Calculated properties

With LDA, we obtain for an atomically thin sheet of ordered GeS0.5Se0.5 (space group Pmc21) (1 monolayer) an electron affinity (EA) of 3.93 eV.

Calculations on monoclinic Ag2CO3(001) surface (thickness t = 9.8 Å) with PBE yield an electron affinity (EA) of 5.13 eV.

With PBE, we obtain for a sheet of Hf4PtS8Se2 an electron affinity (EA) of 4.94 eV.

With LDA, we obtain for an atomically thin sheet of SnGeSeTe (space group Pm) (1 monolayer) (remark: doubtful) an electron affinity (EA) of 4.39 eV.

Calculations on the (0001) face of GaAlO3 (gallium aluminum oxide) (space group R-3) (thickness t = 17.7 Å) with PBEsol yield an electron affinity (EA) of 2.87 eV.

Calculations on a sheet of InS (space group P63/mmc) (3 layers) with r²SCAN+D3(BJ) yield an electron affinity (EA) of 4.66 eV.

Calculations on GeS(11-20) surface (space group R3m) (thickness t = 16.9 Å) with PBEsol yield an electron affinity (EA) of 4.10 eV. Experimentally, GeS (Pnma) has an electron affinity of 4.11 eV (photoemission ionisation energy minus band gap).

Calculations on the (001) face of In2WO6 (indium tungsten oxide) (space group P42/mnm) (thickness t = 4.8 Å) with PBE yield an electron affinity (EA) of 4.25 eV.

Calculations on the (10-10) surface of 2H-SiC (space group P63mc) (13.3 Å film, hydrogen-capped) with SCAN yield an electron affinity (EA) of 2.17 eV.

With rev-vdW-DF2, we obtain for an atomically thin sheet of ordered MoS1.5Te0.5 (space group Cm) (1 monolayer) (remark: doubtful) an electron affinity (EA) of 4.65 eV.

Calculations on a sheet of GeP with PBE yield an electron affinity (EA) of 4.06 eV.

Calculations on the (110) surface of SnPtS4 (space group Imma) (5.1 Å film) with PBE yield an electron affinity (EA) of 5.22 eV.

With r²SCAN, we obtain for ordered ZnS0.75Se0.25(11-20) surface (space group P3m1) (thickness t = 7.7 Å) an electron affinity (EA) of 3.28 eV.

With PBE, we obtain for Ga3InAs2Sb2(11-20) surface (space group P3m1) (thickness t = 4.3 Å) an electron affinity (EA) of 3.73 eV.

With vdW-DF, we obtain for the (110) face of CdTe (cadmium telluride) (thickness t = 11.4 Å) an electron affinity (EA) of 3.72 eV. In the lab, CdTe (F-43m) shows an electron affinity of 4.28 eV.

With PBEsol, we obtain for ordered Ge0.5Si0.5O2(100) surface (space group Pmn21) (thickness t = 4.2 Å) an electron affinity (EA) of 6.80 eV.